tetragonal CoCrF6 (I4/m) (start: HSE06) was studied in G0W0@HSE06, where its band gap by G0W0 from HSE06 equals 4.04 eV, its least direct gap within one spin by G0W0 from HSE06 equals 4.10 eV, its splitting of the conduction edge between the spins by G0W0 from HSE06 equals 3.98 eV and its splitting of the valence edge between the spins by G0W0 from HSE06 equals 2.14 eV.
orthorhombic AgMnF3 (Cmcm) (start: HSE06) was studied in G0W0@HSE06, where its band gap by G0W0 from HSE06 equals 4.56 eV, its least direct gap within one spin by G0W0 from HSE06 equals 4.59 eV, its splitting of the conduction edge between the spins by G0W0 from HSE06 equals 0.00 eV and its splitting of the valence edge between the spins by G0W0 from HSE06 equals 0.00 eV.
Within G0W0@HSE06, spinel manganese ferrite (Fd-3m) (start: HSE06) is found to have a band gap by G0W0 from HSE06 of 2.34 eV, a least direct gap within one spin by G0W0 from HSE06 of 2.34 eV, a splitting of the conduction edge between the spins by G0W0 from HSE06 of 2.07 eV and a splitting of the valence edge between the spins by G0W0 from HSE06 of 1.06 eV. In experiments on MnFe2O4 (Fd-3m), the band gap is 1.5 eV (nanostructure, 6 nm, diffuse reflectance).
orthorhombic MnSiN2 (manganese silicon nitride) (Pna21) (start: HSE06) was studied in G0W0@HSE06, where its band gap by G0W0 from HSE06 equals 4.28 eV, its least direct gap within one spin by G0W0 from HSE06 equals 4.90 eV, its splitting of the conduction edge between the spins by G0W0 from HSE06 equals 0.00 eV and its splitting of the valence edge between the spins by G0W0 from HSE06 equals 0.00 eV. As measured, it has a band gap of 3.5 eV (powder, diffuse reflectance).